Calculated properties

Crystal & Space group & System & Theory & Remark & Formation energy E_f [eV] & experiment \\
\hline
NiAl & Pm3̄m & neutral nickel vacancy defect, removed Ni referred to the pure element & r2SCAN & not checked against measurements & 1.12 & - \\
TiSi & Pnma & neutral Si vacancy, removed Si referred to the pure element & PBEsol on rescaled r2SCAN geometries & not checked against measurements & 3.00 & - \\
Ni₃Al & Pm3̄m & neutral aluminum vacancy defect, removed Al referred to the pure element & PBEsol on rescaled r2SCAN geometries & not checked against measurements; run without spin, though r2SCAN would give the crystal moments & 4.01 & - \\
Ta & Im-3m & neutral Ta vacancy & RPBE on rescaled r2SCAN geometries & not checked against measurements & 2.88 & Ta (bcc, Im-3m): vacancy formation energy 2.8 eV \\
Ti₂N & P4₂/mnm & neutral titanium vacancy defect, removed Ti referred to the pure element & r2SCAN+rVV10 on rescaled r2SCAN geometries & not checked against measurements & 3.98 & - \\
MoP & P-6m2 & neutral Mo vacancy, removed Mo referred to the pure element & RPBE on rescaled r2SCAN geometries & not checked against measurements & 2.09 & - \\
TiSi₂ & Cmcm & neutral titanium vacancy defect, removed Ti referred to the pure element & r2SCAN & not checked against measurements & 2.93 & - \\
W & Im3̄m & neutral vacancy & PBEsol on rescaled r2SCAN geometries & not checked against measurements & 3.41 & W (bcc, Im-3m): vacancy formation energy 3.9 eV (quenching) \\
TiAl3 & I4/mmm & neutral Al vacancy, the lowest of the inequivalent Al sites, removed Al referred to the pure element & r2SCAN & not checked against measurements & 2.55 & - \\
RuSi & Pm3̄m & neutral silicon vacancy defect, removed Si referred to the pure element & RPBE on rescaled r2SCAN geometries & not checked against measurements & 0.44 & - \\
V₂N & P3̄1m & neutral vanadium vacancy defect, removed V referred to the pure element & r2SCAN & not checked against measurements & 2.73 & - \\
Mo & Im3̄m & neutral vacancy & PBEsol on rescaled r2SCAN geometries & not checked against measurements & 2.96 & Mo (Im-3m): vacancy formation energy 3 eV (by positron annihilation) \\